Computed values

formula & space group & system & experimental value & method & remark & result \\
\hline
PbSrO3 & I4/mcm & - & PbSrO3 (Pnma): volume 14.54 Å³/atom (diffraction) & MACE-MPA-0 (machine-learned potential) & - & volume 15 Å3/atom \\
ScSb2Se4Br & C2/m & - & - & PBEsol & - & transverse sound velocity vt of the polycrystalline aggregate 1.657 km/s; Debye temperature (elastic) 185.7 K \\
AgLaSr2F8 & I4/mmm & - & - & r²SCAN+D3(BJ)-ATM & - & calculated lowest direct bandgap 4.034 eV \\
MoSbBi & I4/mmm & +0.5% biaxial strain parallel to (001) & - & rVV10 & without LO-TO splitting & highest-frequency Γ mode without LO–TO splitting 228 cm-1 \\